Simulation summary

We ran optB86b-vdW on HfTiRh2As2 (P-4m2) and found that its maximum zone-centre phonon frequency ω_max of the modelled cell is 266.2 cm^-1.
We ran PBEsol on Ba2SrCaCu (P4/mmm) and found that its wavenumber of the lowest-lying optical phonon at the Brillouin zone centre (negative if imaginary) is 42.35 cm^-1, its e-ph resistivity at 300 K (I ∥ ab) is 48.65 μΩ·cm, its 300 K lattice-scattering resistivity along c is 47.59 μΩ·cm, its dimensionless electron–phonon coupling λel-ph is 0.243 and its conduction-electron mean free path at 300 K is 8.068 nm.
When Mn3NiAs (P-4m2) is calculated with PBEsol+DMFT, the maximum dynamically screened moment of a d shell in the paramagnetic state is 3.046 μB and the maximum equal-time d-shell moment is 3.315 μB.
We ran r2SCAN on HfInTe2 (R-3m) and found that its (ρλ)_ab is 16.31 10⁻¹⁶ Ω m² and its ρλ along the c-axis is 90.31 10⁻¹⁶ Ω m².
When InLa2Zn3Al4 (P-4m2) is calculated with LDA, the formation enthalpy is -0.45 eV per atom.
We ran r2SCAN on FrCs2I2Br (Cm) (remark: without LO-TO splitting) and found that its highest phonon wavenumber at q = 0 (without LO–TO splitting) is 80 cm^-1.
We ran PET-MAD-S 1.6 (machine-learned potential) on WPd2In (P4/mmm) and found that its wavenumber of the lowest-lying optical phonon at the Brillouin zone centre (negative if imaginary) is 89.89 cm^-1.
We ran PBEsol on CdScAsSe (R3m) (remark: doubtful: it relaxed to a cell whose proportions differ from the given one's by over 8%) and found that its maximum zone-centre phonon frequency ω_max of the modelled cell is 265.2 cm^-1.
When Ac4Se3STe2 (Cm) (-0.5% uniaxial strain along [010]) is calculated with PBEsol, the largest S–ligand distance in the first coordination shell is 3.015 Å and the mean lateral strain ε_lat is 0.204 %.
We ran r2SCAN on BaPbW2O8 (I-4m2) and found that its formation enthalpy is -2.43 eV per atom.
When 3R-cuprous aluminate (+1.6% strain applied along the [11-20] axis) is calculated with AM05, the theoretical Eg is 1.95 eV.
We ran r²SCAN+rVV10 on scandium(III) telluride (P-3m1) and found that its atomic volume is 30.8 Å3/atom. Experimentally, Sc2Te3 (Fddd) has a volume of 29.41 Å³/atom (298 K, diffraction).
When Li4Mg2ZnCdAs4 (I-42m) is calculated with MN15-L, the theoretical Eg is 1.38 eV.
When YNi4Ge (Cmmm) is calculated with HSE06, the elastic-constant Debye temperature TD is 409.3 K.
We ran PBEsol on bismuth tetratitanate (C2/m) (-2% equibiaxial strain in (001)) (remark: without LO-TO splitting) and found that its highest phonon wavenumber at q = 0 (without LO–TO splitting) is 891 cm^-1.
We ran HSE06 on LaRu2GeP (I4mm) (+1% equibiaxial strain in (001)) and found that its atomic volume is 17.8 Å3/atom.
When RuRh (Pmmn) is calculated with HSE06, the D(E) averaged from about 0.2 eV below to about 0.2 eV above EF is 0.795 states/eV per atom and the average electron speed at the Fermi level is 6.218 10⁵ m/s.
When Zr2V2C3Si (Imm2) is calculated with r2SCAN, the atomic volume is 12.6 Å3/atom.
When ZrV2Ru3 (P4/mmm) is calculated with optB88-vdW (remark: doubtful: it includes the strain energy of another functional's geometry), the formation enthalpy is -0.34 eV per atom.
When MgTlAs (P4/nmm) is calculated with HSE06, the theoretical Eg is 0.28 eV.
We ran LDA on Mg4CuAl (I422) and found that its atomic volume is 18.9 Å3/atom.
We ran HSE06 on CsLiMnTe2 (I-4m2) (+1.6% equibiaxial strain in (001)) (remark: not the ground state) and found that its magnetic moment per atom is 1.00 Bohr magnetons per atom.
When Hf2S3Te (P3m1) is calculated with r²SCAN+rVV10, the formation enthalpy is -1.63 eV per atom.
We ran PBEsol on Be2C3 (Pnnm) (+1.2% strain applied along the [010] axis) and found that its atomic volume is 8.1 Å3/atom.
We ran r2SCAN on CrFe2Si (I4/mmm) (remark: doubtful) and found that its max. atomic spin moment ms is 2.038 μB.
We ran HSE06 on hafnium trialuminide (Pm-3m) (12 GPa) and found that its theoretical Eg is 0.00 eV. In experiments on HfAl3 (I4/mmm) at ambient pressure, the band gap is 0 eV (metallic, no gap).
When CdP2 (Pna21) (+1.2% biaxial strain in the (001) plane) is calculated with PET-OMat-S (machine-learned potential), the wavenumber of the lowest-lying optical phonon at the Brillouin zone centre (negative if imaginary) is 56.77 cm^-1.
When LuIrCoIn (F-43m) is calculated with OFR2, the formation enthalpy is -0.40 eV per atom.
We ran PET-MAD-S 1.6 (machine-learned potential) on ilmenite cadmium metastannate (+2.4% equibiaxial strain in (10-10)) and found that its energy difference ΔE with respect to the unstrained lattice is 9.638 meV/atom and its average of the two in-plane principal stresses (tension taken as positive) is 4.841 GPa.
We ran MACE-MPA-0 (machine-learned potential) on CsMg4Bi3 (P4/mmm) and found that its polycrystalline shear modulus in the Voigt-Reuss-Hill approximation is 11.05 GPa, its Hill Young's modulus EH is 28.17 GPa, its elastic stiffness coefficient c11 is 42.93 GPa, its elastic stiffness coefficient c12 is 14.43 GPa, its elastic stiffness coefficient c13 is 13.65 GPa and its elastic stiffness coefficient c33 is 24.97 GPa.
When Ca4N2HCl (R-3m) is calculated with r²SCAN+D3(BJ)-ATM, the atomic volume is 17.2 Å3/atom.
We ran PBEsol on 9R-barium metasilicate (+1.2% equibiaxial strain in (11-20)) and found that its theoretical Eg is 3.48 eV.